DFT results

Within PBE0, wurtzite germanium carbide [P63mc] is found to have a calculated lowest direct bandgap of 4.713 eV.
CsLaO2 [R3m] was studied in DSH, where its calculated lowest direct bandgap equals 5.619 eV.
Al2NP [P3m1] ((0001) in-plane biaxial strain of +1%) was studied in HSE, where its calculated lowest direct bandgap equals 0.770 eV.
LiBiS2 [R-3m] ((0001) in-plane biaxial strain of +1.5%) was studied in HSE, where its calculated lowest direct bandgap equals 1.955 eV.
RbKBaSrBr6 [R3] (same cell size and shape as RbKBaSrI6) was studied in MS-PBEl, where its calculated lowest direct bandgap equals 4.770 eV.
Within GGA-PBEsol, Mg4ZnSe5 [I4/m] is found to have a calculated lowest direct bandgap of 1.340 eV.
Within DD-PBE0, orthorhombic BeSiN2 [Pna21] (at 2.5 GPa) is found to have a calculated lowest direct bandgap of 7.309 eV.
Within DD-r2SCANH, TaNO [C2/m] is found to have a calculated lowest direct bandgap of 3.873 eV. Measurements on it find a smallest direct gap of 2.59 eV (powder, optical).
Within HISS, RbLi2F3 [Immm] is found to have a calculated lowest direct bandgap of 10.79 eV.
Al2B3N5 [R3m] was studied in GGA-PBEsol, where its calculated lowest direct bandgap equals 3.560 eV.
Within HSE, Al6P2AsSb3 [P3m1] (on the lattice of Ga6P2AsSb3) is found to have a calculated lowest direct bandgap of 1.103 eV.
Within GW (G0W0 from PBE), Cs2ZnSiTe4 [I-42m] is found to have a calculated lowest direct bandgap of 2.718 eV.
Within CAM-B3LYP, BaBeSiO4 [Cm] is found to have a calculated lowest direct bandgap of 9.390 eV.
Within r2SCAN+D3(BJ)-ATM, Cs2Cu2SSe [Amm2] is found to have a calculated lowest direct bandgap of 1.757 eV.
BNbO4 [F-43m] ((001) in-plane biaxial strain of -1%) was studied in HSEsol, where its calculated lowest direct bandgap equals 6.274 eV.
CdZnSeTe [Pmm2] ((001) in-plane biaxial strain of +3%) was studied in HSE, where its calculated lowest direct bandgap equals 1.485 eV.
LaFBr2 [P63/mmc] (+1.5% uniaxial strain along [11-20], other dimensions held) was studied in r2SCAN+D3(BJ), where its calculated lowest direct bandgap equals 4.118 eV.
Within GGA-PBEsol, Ag2ZnSiO4 [Pc] (+0.5% uniaxial strain along [001]) is found to have a calculated lowest direct bandgap of 0.642 eV.
Within CAM-B3LYP, Cd2Be2S3Se [Amm2] (external pressure of 2.5 GPa) is found to have a calculated lowest direct bandgap of 5.365 eV.
CdSiN2 [I-42d] (-0.75% biaxial strain in the (001) plane) was studied in vdW-DF2, where its calculated lowest direct bandgap equals 2.072 eV.
Within r2SCAN+SOC, Cd2STe [I-42d] is found to have a calculated lowest direct bandgap of 1.060 eV.
Within LDA, MgCdSn2P2As2 [P1] (ε_[100] = +1.5%, uniaxial) is found to have a calculated lowest direct bandgap of 0.256 eV.
Within HSE, Na2SnGeCl6 [R3] is found to have a calculated lowest direct bandgap of 4.886 eV, a directionally averaged hole effective mass (harmonic mean) of 2.056 m_e, a G_H of 3.54 GPa, an E_VRH of 8.73 GPa, an elastic modulus C11 of 11.84 GPa and an elastic modulus C12 of 5.16 GPa.
Within r2SCAN+D3(BJ)-ATM, YScIn2N4 [C2/m] is found to have a calculated lowest direct bandgap of 2.406 eV.
AgCuHgGeS4 [I-4] was studied in M06-SX, where its calculated lowest direct bandgap equals 1.387 eV.
Within HSE, ZrSiC2 [P63mc] ((0001) in-plane biaxial strain of -2.25%) is found to have a calculated lowest direct bandgap of 1.503 eV, an energy difference ΔE with respect to the unstrained lattice of 15.25 meV per atom and a mean in-plane stress σ_∥ (positive = tensile) of -8.419 GPa.
Al2PSb [P3m1] ((0001) in-plane biaxial strain of +2%) was studied in SCAN0, where its calculated lowest direct bandgap equals 1.695 eV, its energy difference ΔE with respect to the unstrained lattice equals 9.512 meV per atom and its mean in-plane stress σ_∥ (positive = tensile) equals 3.061 GPa.
Within HSE, K3RbAg2Sb2 [Pm] is found to have a calculated lowest direct bandgap of 1.896 eV.
LaAu5F8 [I-4m2] was studied in r2SCANh+SOC, where its calculated lowest direct bandgap equals 2.002 eV.
Sn2Si3Ge3 [Pm] (-1% uniaxial strain along [001]) was studied in ωB97X (remark: doubtful), where its calculated lowest direct bandgap equals 5.026 eV.
W2MoS4Se2 [P-6m2] was studied in HSEsol, where its calculated lowest direct bandgap equals 1.480 eV.
Cd2Zn3S3Se2 [R3m] was studied in Hartree-Fock, where its calculated lowest direct bandgap equals 7.748 eV.